Simulation summary

Crystal  Symmetry  System  Theory  Remark  Result  experimental value
bismuth tantalum carbide BiTaC₂  R3m, no. 160  -  MACE-MPA-0+D3(BJ) (machine-learned potential)  doubtful: it relaxed to a cell whose proportions differ from the given one's by over 8%; without LO-TO splitting  highest optical phonon frequency at Γ 486 cm^-1  -
zinc vanadium oxide ZnV₂O₆  C2/m, no. 12  +1.6% (100) biaxial strain  DFT (LDA)  doubtful: this method may have relaxed the cell to another structure than the given one  calculated band gap 2.31 eV  ZnV2O6 (C2): optical gap = 2.09 eV (from a Tauc plot for an indirect gap, at an unstated temperature, by diffuse reflectance, on a powder)